Computed values

Calculations on NaLuPo₂ (R-3m, rhombohedral) with WC yield a computed bandgap energy of 1.0 eV.

Calculations on Sr2AuZn (R3m) with r2SCAN meta-GGA yield an average volume per atom of 35 Å^3/atom.

Calculations on intermetallic YRh (P6₃/mmc, hexagonal) with MACE-MPA-0 (machine-learned potential) yield an average volume per atom of 23 Å^3/atom. Experimentally, YRh (Pm-3m) has a volume of 19.77 Å³/atom (diffraction).

Calculations on Zr2NbIr2 (Immm) (on the lattice of Zr2NbCo2) with DFT (PBEsol) (remark: without LO-TO splitting) yield a highest Γ-point phonon frequency of 335 cm-1.

With PET-OMAD-S (machine-learned potential), we obtain for ZnNbF6 (P312) (+2.4% biaxial strain in the (0001) plane) (remark: without LO-TO splitting) a highest Γ-point phonon frequency of 591 cm-1.

With MS-B86bl, we obtain for intermetallic Ca₂YZn₃ (P4/mmm, tetragonal) an average volume per atom of 25 Å^3/atom.

With r2SCAN meta-GGA, we obtain for trigonal BaSi₂ (P-3m1, trigonal) (under uniaxial strain of +2.4% in the [0001] direction, other dimensions fixed) (remark: without LO-TO splitting) a highest Γ-point phonon frequency of 396 cm-1. When BaSi2 (orthorhombic, Pnma) is measured, the highest zone-centre phonon is 486 cm⁻¹ (film, Raman microscopy).

With DFT (PBEsol), we obtain for Na₂AgTlBr₃Cl₃ (P1, triclinic) (remark: doubtful) a harmonic average of the effective mass of holes over crystal directions of 1.199 m0.

Calculations on the lithium mercury nitride Li₄HgN₂ (R-3m, rhombohedral) with mBJ yield a computed direct gap E_g,dir of 2.156 eV.

With DFT-LDA, we obtain for intermetallic VNi₂Sn (Fm-3m, cubic) (lattice fixed to that of NbNi₂Sn) a magnetization M of 0.1 μB per atom.

With DFT-LDA, we obtain for Au2AgZn (Pm) a density of states within about 0.2 eV of the Fermi energy of 0.289 states/eV per atom.

Calculations on intermetallic YAl₂ (P6/mmm, hexagonal) (biaxially strained by -1% in the (0001) plane) with MACE-MPA-0 (machine-learned potential) yield a minimum optical phonon frequency ω_min at the Γ point (imaginary modes negative) of 141.5 cm-1.

Calculations on Ga₂B₂P₃Sb (R3m, rhombohedral) with DFT (PBEsol) yield a minimum optical phonon frequency ω_min at the Γ point (imaginary modes negative) of 66.79 cm-1, a mean phonon thermal conductivity κ_ph at a temperature of 300 K of 30.71 W m-1 K-1, a basal-plane (⊥ c) lattice thermal conductivity at room temperature of 36.20 W m-1 K-1 and an average lattice thermal conductivity of the isotopically pure crystal at room temperature of 32.13 W m-1 K-1.

Calculations on the niobium selenide NbSe (P-6m2, hexagonal) (lattice fixed to that of NbS) with PBEsol+DMFT yield a largest persistent d-electron local moment in the paramagnet of 0.087 μB, a largest unscreened (instantaneous) d-shell local moment of 1.725 μB and an effective mass enhancement of 1.108.

With WC, we obtain for tetragonal rutile SnO₂ (biaxially strained by +1.2% in the (110) plane) a computed bandgap energy of 0.8 eV. As measured, unstrained SnO2 (rutile, P42/mnm) has a band gap of 3.8 eV (powder, UV-vis-NIR diffuse reflectance).

Calculations on intermetallic Ti₂IrCo₅ (Amm2, orthorhombic) with DFT (PBEsol) yield a formation energy from the elements of -0.3 eV per atom.

Calculations on intermetallic YCu₄Zn₂ (I4/mmm, tetragonal) with TM yield a density of states within about 0.2 eV of the Fermi energy of 0.477 states/eV per atom.

With r²SCAN+SOC, we obtain for NbWMo4 (P-1) a density of states within about 0.4 eV of the Fermi energy of 0.485 states/eV per atom.

Calculations on intermetallic HfZrMoRh (P4mm, tetragonal) with SevenNet-0 (machine-learned potential) yield a K_0 of 171 GPa.

With HSE06 hybrid DFT, we obtain for intermetallic ScPd₂Cu (P4/mmm, tetragonal) a computed bandgap energy of 0.0 eV.

Calculations on ZrSn₂SSe₅ (P3m1, trigonal) with DFT-LDA (remark: doubtful: it includes the strain energy of another functional's geometry) yield a formation energy from the elements of -0.7 eV per atom.

With rVV10, we obtain for intermetallic LaSc₂Ga₂ (I4/mmm, tetragonal) a computed bandgap energy of 0.0 eV.

With DFT (PBEsol), we obtain for RbZnAs (P4/nmm) (on the lattice of KZnAs) a computed bandgap energy of 0.0 eV.

With HSE06 hybrid DFT, we obtain for Nb₆CN₂ (P312, trigonal) a computed bandgap energy of 0.0 eV.

Calculations on Ba2NbO4 (I4/mmm) with SCAN+rVV10 yield a density of states within about 0.2 eV of the Fermi energy of 0.403 states/eV per atom.

Calculations on Cs2CdCl3I (I4mm) with DFT-LDA (remark: doubtful) yield a harmonic average of the effective mass of holes over crystal directions of 1.542 m0.

With r2SCAN meta-GGA, we obtain for Mg2Cd3Se2S3 (Cm) an ε(0) of 8.

Calculations on intermetallic Ba₂Al₃Ag (R-3m, rhombohedral) with r2SCAN meta-GGA yield an average volume per atom of 26 Å^3/atom.

Calculations on intermetallic Ti₆MoWCo₄ (I4/mmm, tetragonal) with DFT (PBEsol) yield an average volume per atom of 14 Å^3/atom.

Calculations on Mg₂CdZnSeS₃ (Pm, monoclinic) with HSE06 hybrid DFT yield an average volume per atom of 23 Å^3/atom.

Calculations on BaLaCd2Sn2 (P-3m1) with r2SCAN meta-GGA (remark: doubtful: it relaxed to a cell whose proportions differ from the given one's by over 8%) yield an e-ph resistivity at room temperature (I ∥ ab) of 86.86 μΩ cm, a c-axis ρ_e-ph at room temperature of 757.6 μΩ cm, an e-ph coupling constant of 0.481 and an electron mean free path λ (300 K) of 2.998 nm.

With PET-OMat-S+D3(BJ) (machine-learned potential), we obtain for VCl2 (C2/m) (+1.5% shear strain between [010] and [001]) (remark: doubtful: it relaxed to a cell whose proportions differ from the given one's by over 8%) a maximum phonon frequency at Γ (simulation cell) of 290.8 cm-1, a strain energy of 0.091 meV per atom and a shear stress of 0.096 GPa.